Calculated properties

* Ti₂Zn₂NiCuAl₂ (P4̄m2, No. 115): MS-PBEl volume 13.9 Å³ per atom
* W₂VC₂Si (Amm2, No. 38): MACE-MPA-0 (machine-learned potential) volume 11.9 Å³ per atom
* BaSr₃SnGe₃ (Pmm2, No. 25): r²SCAN+SOC volume 31.6 Å³ per atom
* AlB2-type YB2 (P6/mmm): WC volume 11.8 Å³ per atom [expt.: volume 12.12 Å³/atom (diffraction)]
* InGaAl₂N₄ (C2/m, No. 12): r2SCAN volume 9.7 Å³ per atom
* NaZnSeH (R3̄m, No. 166): rev-vdW-DF2 volume 18.8 Å³ per atom
* NiCu₃ (Cmmm, No. 65): PBEsol volume 11.0 Å³ per atom
* Sr₂Cd₂In₆O₁₂Te (Fmm2, No. 42): r2SCAN volume 21.6 Å³ per atom
* In5Al3As4Sb4 (R3m): PBEsol volume 29.2 Å³ per atom
* MgAs2 (Pna21): r2SCAN volume 26.9 Å³ per atom
* Cu₂HgPbSe₄ (I4̄2m, No. 121): r²SCAN+SOC volume 25.4 Å³ per atom
* Mg₂AuAs (Fm3̄m, No. 225): PBEsol volume 18.3 Å³ per atom